First-principles data

When monoclinic ordered Sc2Ni3Sn0.5Ge1.5 (Pm) is calculated with DFT-r2SCAN, the a-axis length is 7.303 angstrom, the unit-cell parameter b is 4.186 angstrom, the lattice parameter c is 7.412 angstrom, the density is 6.745 g/cc, the mean nearest-neighbour distance is 2.534 angstrom and the conventional unit-cell parameter β is 109.3 deg.
We ran HSE06+D3 on face-centered cubic Ar (remark: doubtful: two programs disagree under rVV10) and found that its a-axis length is 5.576 angstrom, its mean nearest-neighbour distance is 3.943 angstrom and its d_min(Ar–any atom) is 3.943 angstrom. Measurements on it find a = 5.311 Å (fcc, 0 K).
When orthorhombic Ti2V4Pd3 (Fmm2) is calculated with DFT-r2SCAN, the a-axis length is 4.358 angstrom, the unit-cell parameter b is 13.06 angstrom, the lattice parameter c is 9.219 angstrom, the density is 7.830 g/cc, the mean nearest-neighbour distance is 2.573 angstrom and the shortest V–neighbor distance in the first coordination shell is 2.503 angstrom.
We ran DFT-PBEsol on tetragonal Mn2RuAuSb2 (P-4m2) (+2% uniaxial strain along [110]) and found that its a-axis length is 4.322 angstrom, its lattice parameter c is 6.220 angstrom, its density is 9.313 g/cc, its mean nearest-neighbour distance is 2.624 angstrom, its shortest Sb–neighbor distance in the first coordination shell is 2.597 angstrom and its longest Sb–X distance (X = first-shell neighbor) is 3.291 angstrom.
We ran DFT-r2SCAN on LaAg2Sn2 (I4/mmm) and found that its a-axis length is 4.565 angstrom, its lattice parameter c is 11.86 angstrom, its density is 7.959 g/cc and its mean nearest-neighbour distance is 2.920 angstrom.
When hexagonal MgYCu2 (P63/mmc) (at 5 GPa) is calculated with DFT-r2SCAN, the a-axis length is 4.429 angstrom, the lattice parameter c is 8.224 angstrom, the density is 5.713 g/cc, the mean nearest-neighbour distance is 2.687 angstrom, the shortest Mg–neighbor distance in the first coordination shell is 2.659 angstrom and the longest Mg–X distance (X = first-shell neighbor) is 2.659 angstrom.
When orthorhombic SiSe2 (Ibam) (-1.5% uniaxial strain along [100]) is calculated with HSE06+D3, the a-axis length is 5.796 angstrom, the unit-cell parameter b is 10.55 angstrom, the lattice parameter c is 5.851 angstrom, the density is 3.452 g/cc, the mean nearest-neighbour distance is 2.275 angstrom and the shortest Si–neighbor distance in the first coordination shell is 2.275 angstrom. As measured, SiSe2 (Ibam) has a = 6.003 Å (quoted from Pearson's Handbook, on the paper's own axes). As measured, unstrained SiSe2 (Ibam) has a density of 3.65 g/cm³.
When trigonal Pb5CdSe3Te3 (P3m1) is calculated with DFT-HSE06, the a-axis length is 4.431 angstrom, the lattice parameter c is 21.67 angstrom, the density is 7.968 g/cc, the mean nearest-neighbour distance is 3.096 angstrom, the shortest Pb–neighbor distance in the first coordination shell is 3.080 angstrom and the longest Pb–X distance (X = first-shell neighbor) is 3.251 angstrom.
When Cu2ZnSnSe2Te2 (C2) (+2.25% uniaxial strain along [001]) is calculated with DFT-r2SCAN, the a-axis length is 13.17 angstrom, the unit-cell parameter b is 5.864 angstrom, the lattice parameter c is 6.034 angstrom, the density is 5.795 g/cc, the mean nearest-neighbour distance is 2.493 angstrom and the shortest Se–neighbor distance in the first coordination shell is 2.422 angstrom.
When hexagonal PuIr3B2 (P6/mmm) (+0.8% biaxial strain in the (0001) plane) is calculated with DFT-PBEsol, the a-axis length is 5.663 angstrom, the lattice parameter c is 2.874 angstrom, the density is 17.52 g/cc, the mean nearest-neighbour distance is 2.293 angstrom, the shortest B–neighbor distance in the first coordination shell is 2.177 angstrom and the longest B–X distance (X = first-shell neighbor) is 2.177 angstrom.
When Li2NiBr5 (Cm) (+0.8% biaxial strain in the (010) plane) is calculated with DFT-PBEsol, the a-axis length is 10.07 angstrom, the unit-cell parameter b is 8.654 angstrom, the lattice parameter c is 5.300 angstrom, the density is 3.990 g/cc, the mean nearest-neighbour distance is 2.442 angstrom and the shortest Li–neighbor distance in the first coordination shell is 2.596 angstrom.
When monoclinic RhCo6 (C2/m) is calculated with DFT-r2SCAN, the a-axis length is 10.89 angstrom, the unit-cell parameter b is 2.557 angstrom, the lattice parameter c is 6.172 angstrom, the density is 9.479 g/cc, the mean nearest-neighbour distance is 2.481 angstrom and the conventional unit-cell parameter β is 111.5 deg.
When monoclinic NiTaNb2W4 (C2/m) is calculated with DFT-r2SCAN, the a-axis length is 5.512 angstrom, the unit-cell parameter b is 9.022 angstrom, the lattice parameter c is 5.497 angstrom, the density is 14.99 g/cc, the mean nearest-neighbour distance is 2.747 angstrom and the conventional unit-cell parameter β is 109.8 deg.
When BaPbTa2O6 (P4/mmm) (+2% biaxial strain in the (001) plane) is calculated with DFT-r2SCAN, the a-axis length is 4.154 angstrom, the lattice parameter c is 8.075 angstrom, the density is 9.560 g/cc, the mean nearest-neighbour distance is 2.216 angstrom, the shortest Ta–neighbor distance in the first coordination shell is 2.008 angstrom and the longest Ta–X distance (X = first-shell neighbor) is 2.077 angstrom.
We ran DFT-r2SCAN on rhombohedral TiZrCN (R3m) (-2.4% uniaxial strain along [1-100]) and found that its a-axis length is 3.117 angstrom, its lattice parameter c is 15.59 angstrom, its density is 6.184 g/cc, its mean nearest-neighbour distance is 2.181 angstrom, its shortest C–neighbor distance in the first coordination shell is 2.147 angstrom and its longest C–X distance (X = first-shell neighbor) is 2.283 angstrom.
When orthorhombic BaCaMnO4 (Fmm2) is calculated with DFT-r2SCAN, the a-axis length is 5.392 angstrom, the unit-cell parameter b is 5.393 angstrom, the lattice parameter c is 12.74 angstrom, the density is 5.312 g/cc and the mean nearest-neighbour distance is 2.081 angstrom.
We ran DFT-r2SCAN on monoclinic Ti3Nb2C4 (C2/m) (-2.4% biaxial strain in the (010) plane) and found that its a-axis length is 9.985 angstrom, its unit-cell parameter b is 3.153 angstrom, its lattice parameter c is 7.373 angstrom, its density is 6.185 g/cc, its mean nearest-neighbour distance is 2.094 angstrom and its shortest Nb–neighbor distance in the first coordination shell is 2.125 angstrom.
We ran DFT-HSE06 on monoclinic Mn6S4SeTe (Cm) (remark: not the ground state) and found that its a-axis length is 21.47 angstrom, its unit-cell parameter b is 4.135 angstrom, its lattice parameter c is 7.152 angstrom, its density is 3.683 g/cc, its mean nearest-neighbour distance is 2.490 angstrom and its conventional unit-cell parameter β is 109.3 deg.
We ran DFT-r2SCAN on Ti2MoAl (P4/mmm) and found that its a-axis length is 3.250 angstrom, its lattice parameter c is 6.085 angstrom, its density is 5.649 g/cc and its mean nearest-neighbour distance is 2.732 angstrom.
When tetragonal Bi3Se3O2 (I4/mmm) (at 4 GPa) is calculated with r2SCAN+D3(BJ), the a-axis length is 3.972 angstrom, the lattice parameter c is 43.39 angstrom, the density is 8.691 g/cc, the mean nearest-neighbour distance is 2.468 angstrom, the shortest O–neighbor distance in the first coordination shell is 2.342 angstrom and the longest O–X distance (X = first-shell neighbor) is 2.344 angstrom.
When monoclinic ordered W0.75Mo0.25O3 (Cm) is calculated with DFT-r2SCAN, the a-axis length is 10.72 angstrom, the unit-cell parameter b is 10.74 angstrom, the lattice parameter c is 3.903 angstrom, the density is 6.203 g/cc, the mean nearest-neighbour distance is 1.786 angstrom and the conventional unit-cell parameter β is 90.03 deg.
When orthorhombic Sc3HfN4 (Cmmm) (-3% uniaxial strain along [001]) is calculated with DFT-r2SCAN, the a-axis length is 6.417 angstrom, the unit-cell parameter b is 9.059 angstrom, the lattice parameter c is 3.089 angstrom, the density is 6.832 g/cc, the mean nearest-neighbour distance is 2.222 angstrom and the shortest N–neighbor distance in the first coordination shell is 2.206 angstrom.
We ran DFT-PBEsol on tetragonal HfSnSi2O8 (I-4m2) and found that its a-axis length is 6.541 angstrom, its lattice parameter c is 6.014 angstrom, its density is 6.213 g/cc and its mean nearest-neighbour distance is 1.713 angstrom.
When GdCu2 (Imma) (-1.5% biaxial strain in the (001) plane) is calculated with DFT-PBEsol, the a-axis length is 4.215 angstrom, the unit-cell parameter b is 6.654 angstrom, the lattice parameter c is 7.342 angstrom, the density is 9.173 g/cc, the mean nearest-neighbour distance is 2.609 angstrom and the shortest Cu–neighbor distance in the first coordination shell is 2.455 angstrom. Experiment gives GdCu2 (orthorhombic, distorted AlB2-type, Imma) a = 4.32, b = 6.858, c = 7.33 Å (diffraction, on the paper's own axes).